Computed values

- TbPtC2 in Amm2, +2% uniaxial strain along [100]: mBEEF net magnetic moment μ 1.45 Bohr magnetons per atom
- Y2FeC in Immm, -0.5% biaxial strain in the (001) plane: r2SCAN net magnetic moment μ 0.37 Bohr magnetons per atom
- CuCoRhF6 in P312: PBEsol net magnetic moment μ 0.33 Bohr magnetons per atom
- Y3MnO in P4/mbm: r2SCAN net magnetic moment μ 0.70 Bohr magnetons per atom
- Mn2FeCoC4 in I-4, uniaxial ε_[001] = -3.6%, ε_⊥ = 0: SOGGA net magnetic moment μ 0.13 Bohr magnetons per atom
- YbMnIn5 in P4/mmm: WC+SOC net magnetic moment μ 0.43 Bohr magnetons per atom
- CoNi in C2/m: LDA net magnetic moment μ 1.13 Bohr magnetons per atom [expt.: CoNi (alloy, Fm-3m): saturation moment per atom = 1.235 μB (magnetic induction)]
- WNi7 in Fm-3m: TM net magnetic moment μ 0.20 Bohr magnetons per atom